Crystal & Space group & lab value & Functional & Bulk modulus B$_0$ [GPa] \\
\hline
Ni$_2$Co$_5$ & C2/m & - & r²SCAN & 221 \\
ZnSeBr4 & I-4 & - & r²SCAN & 12 \\
GaFeNiMgO$_5$ & Cm & - & r2SCAN+U & 105 \\
α-PbO2-type germanium(IV) oxide & - & bulk modulus = 256 GPa (powder, diamond-anvil X-ray diffraction) & r²SCAN & 263 \\
Ti5V2FeC8 & I4/mmm & - & r²SCAN & 275 \\
CoLi$_2$ & R$\bar{3}$m & - & r²SCAN & 50 \\
Ca3Ru4Ge4 & I-43m & - & r²SCAN & 117 \\
Sr2N2S & I41/amd & - & r²SCAN & 59 \\
RuRaO$_3$ & Pm$\bar{3}$m & - & r²SCAN & 163 \\
AlMnSiPS$_3$ & P3m1 & - & r2SCAN+rVV10 & 45 \\
MoWBeZnN$_4$ & P3m1 & - & r²SCAN & 281 \\
Tl$_2$PoTe$_3$ & P$\bar{3}$m1 & - & r2SCAN+rVV10 & 28 \\
CrFeLi$_2$O$_4$ & I$\bar{4}$m2 & - & r2SCAN+U & 149 \\
Co$_3$La$_2$ & Cmce & - & r²SCAN & 64 \\
Mg$_3$Li$_5$GeN$_5$ & P1 & - & r²SCAN & 93 \\
Ga$_6$Fe$_8$Mn$_2$Cd$_5$S$_{28}$ & I$\bar{4}$2m & - & r²SCAN & 40 \\
TiBa$_3$N$_3$ & P6$_3$/m & - & r²SCAN & 33 \\
Co$_2$BaN$_2$ & P$\bar{3}$m1 & - & r²SCAN & 115 \\
Mn5Fe2O8 & P1 & - & r2SCAN+U & 150 \\
cerium(III) vanadate & C2/m & CeVO4 (zircon, I41/amd): bulk modulus = 125 GPa (powder, 300 K, high-pressure synchrotron XRD) & r²SCAN & 38 \\
CsFeP2O7 & P21/c & - & r2SCAN+U & 62 \\
Mo$_3$TiB$_8$ & P2$_1$/m & - & r²SCAN & 301 \\
Rh$_3$Mn$_2$Nb & P$\bar{6}$m2 & - & r²SCAN & 179 \\
dimolybdenum nitride & Fd$\bar{3}$m & Mo2N (phase not stated): bulk modulus = 301 GPa & r²SCAN & 325 \\